Ge₃N₄ [I4̄3d] / HSE06 / theoretical largest eigenvalue gap in the neighborhood of the Fermi level 2.976 eV / theoretical HOMO-LUMO gap 2.976 eV
CuPt-ordered InAlP2 [R3m] / PBE+D3(BJ) / theoretical largest eigenvalue gap in the neighborhood of the Fermi level 1.385 eV / theoretical HOMO-LUMO gap 1.385 eV [experimental value: Al0.5In0.5P (alloy, F-43m): smallest direct gap 2.61 eV (film, 6e+17 carriers per cm³, p-type cladding layer in laser structure, photoreflectance)]
TiSi₂O₆ [C222], neutral V_O center (next to 2 Si), 36-site supercell / PBE / theoretical largest eigenvalue gap in the neighborhood of the Fermi level 3.571 eV / theoretical HOMO-LUMO gap 3.571 eV
wurtzite AlSb [P63mc] / r2SCAN / theoretical largest eigenvalue gap in the neighborhood of the Fermi level 1.328 eV / theoretical HOMO-LUMO gap 1.328 eV [experimental value: AlSb (F-43m): band gap 1.63 eV (300 K, bulk)]
K₂Se [I4/mmm], +1.5% biaxial strain in the (001) plane / LDA / theoretical largest eigenvalue gap in the neighborhood of the Fermi level 1.889 eV / theoretical HOMO-LUMO gap 1.889 eV
Cd₃SSeTe [P3m1] / mBJ / theoretical largest eigenvalue gap in the neighborhood of the Fermi level 1.242 eV / theoretical HOMO-LUMO gap 1.242 eV
AlGaO₃ [R32], neutral V_O center (site 2 of 2), 40-site supercell / HSE06 / theoretical largest eigenvalue gap in the neighborhood of the Fermi level 4.300 eV / theoretical HOMO-LUMO gap 4.300 eV [experimental value: AlGaO3 (alloy, R-3c): band gap 6.45 eV (film, XPS energy-loss onset)]
InKP₂S₇ [C2], neutral V_S center (site 2 of 4), 33-site supercell / r2SCAN / theoretical largest eigenvalue gap in the neighborhood of the Fermi level 2.139 eV / theoretical HOMO-LUMO gap 2.139 eV